DFT results

* MgCd2SeTe2 (P3m1), -2.4% uniaxial strain along [1-100]: GGA-PBEsol (remark: doubtful) static relative permittivity 10
* GdNiAl3 (I4mm): MACE-MPA-0 (machine-learned potential) elastic stiffness c44 54.88 GPa, Poisson's ratio from the Hill-averaged bulk and shear moduli 0.252, longitudinal wave velocity of the polycrystalline aggregate 5.273 km/s, polycrystalline transverse sound velocity 3.037 km/s, elastic-constant Debye temperature T_D 381.9 K
* cubic NbN: DFT-LDA cell volume per atom 10 Å3/atom [measured: volume 10.57 Å³/atom (diffraction)]
* 1T-VS2, on the lattice of TaS2: LDA+SOC mean Fermi velocity ⟨v_F⟩ 2.299 10⁵ m/s, maximum site-projected spin moment 0.282 μ_B
* ordered HgSe0.25Te0.75 (P3m1): HSE06+D3(BJ) calculated band-gap energy 0.0 eV
* Cr4SiSb2 (I4/mcm): GGA-PBE cell volume per atom 16 Å3/atom
* Pt6CoNiSi8 (Cm), +3% biaxial strain in the (001) plane, other dimensions held: SevenNet-l3i5 (machine-learned potential) strain energy per atom 26.56 meV per atom, avg. in-plane stress (+ = tension) 9.048 GPa
* Li2TaSbO6 (R3): GGA-PBEsol reciprocal of the direction-averaged inverse hole effective mass 1.991 m₀
* SrZrO3 (Amm2): GGA-PBEsol cell volume per atom 14 Å3/atom [measured: SrZrO3 (Pnma): volume 13.79 Å³/atom (diffraction)]
* BePdF6 (R-3), -2.4% biaxial strain in the (0001) plane: HSE06@PBE calculated band-gap energy 3.7 eV
* PtMn3 (Pm-3m), on the lattice of PtNi3: GGA-PBE magnetization M 0.5 μB per atom
* InGa4N3Sb2 (Cm): GGA-PBEsol crystallographic density D_x 6.162 g/cc, ⟨d_NN⟩ 2.110 Å, lattice constant a 11.01 Å, lattice parameter b 3.247 Å, c 11.07 Å, β angle of the conventional unit cell 112.3 degrees
* SeI2 (P42/mnm): r2SCAN+D3(BJ) calculated band-gap energy 1.0 eV
* ordered Ga0.25Al0.75N (Pmm2): PET-MAD-S 1.6 (machine-learned potential) lowest zone-centre optic mode frequency (negative when imaginary) 188.8 1/cm
* ordered In0.75Ga0.25 (Cmmm), -3% biaxial strain in the (100) plane: GGA-PBEsol (remark: doubtful) mean Fermi velocity ⟨v_F⟩ 11.17 10⁵ m/s, strain energy per atom 9.698 meV per atom
* CaPbZrTiO6 (Pm): MACE-MPA-0 (machine-learned potential) (remark: doubtful: it relaxed to a cell whose proportions differ from the given one's by over 8%) cell volume per atom 15 Å3/atom
* TaSbI (P3m1): rev-vdW-DF2 cell volume per atom 28 Å3/atom
* BSbO4 (P6422): GGA-PBEsol cell volume per atom 15 Å3/atom
* ZrSSe (P-3m1): PBE+D3(BJ) (remark: doubtful: the gap is so narrow that the bands may be crossed or inverted) calculated E_g (direct) 0.683 eV
* Si3Sb4 (Fd-3m): SevenNet-0 (machine-learned potential) (remark: without LO-TO splitting) top zone-centre optical mode 278 1/cm
* Sr2PbO4-type Cd2SnO4: SevenNet-l3i5 (machine-learned potential) cell volume per atom 13 Å3/atom [measured: volume 12.51 Å³/atom (diffraction)]
* ordered Ga0.5Al0.5BN2 (Cm), -3% biaxial strain in the (100) plane: HSE06@PBE calculated E_g (direct) 5.411 eV
* Ba3Ti2SnO9 (Cmmm): GGA-PBE conduction-band effective mass 2.43 m₀
* PtSi5C5Sn (P3m1): SevenNet-l3i5 (machine-learned potential) Hill shear modulus 74.01 GPa, isotropic Young's modulus in the Voigt–Reuss–Hill (VRH) scheme 195.3 GPa, elastic stiffness c11 283.3 GPa, elastic stiffness c12 128.2 GPa, elastic stiffness c13 101.8 GPa, elastic stiffness c33 400.3 GPa
* Lu2Si2O7 (Fd-3m), -0.5% uniaxial strain along [110]: GGA-PBEsol calculated band-gap energy 5.0 eV [measured: unstrained Lu2Si2O7 (C2/m): optical gap 7.15 eV (10 K, exciton peak in synchrotron VUV luminescence excitation)]
* AlTaO4 (P-4m2): GGA-PBE E_form -2.7 eV/atom
* MnCoNiPb (F-43m), on the lattice of MnCoNiSn: rVV10 magnetization M 1.2 μB per atom
* 1T-TiSe2 (P-3m1): PBE+D3(BJ) (remark: without LO-TO splitting) top zone-centre optical mode 313 1/cm
* GaBAs2 (P-4m2): r2SCAN+D4 cell volume per atom 18 Å3/atom
* SnGe5N8 (R-3m), -2.4% biaxial strain in the (11-20) plane, other dimensions held: PBE+D3(BJ) conduction-band effective mass 0.30 m₀
* ZrPtSe2Te2, freestanding sheet, -1.5% biaxial strain in its plane: GGA-PBEsol (remark: doubtful: the gap is so narrow that the bands may be crossed or inverted) calculated E_g (direct) 0.493 eV
* Ba2PbTiO6 (Fm-3m): SevenNet-l3i5 (machine-learned potential) cell volume per atom 15 Å3/atom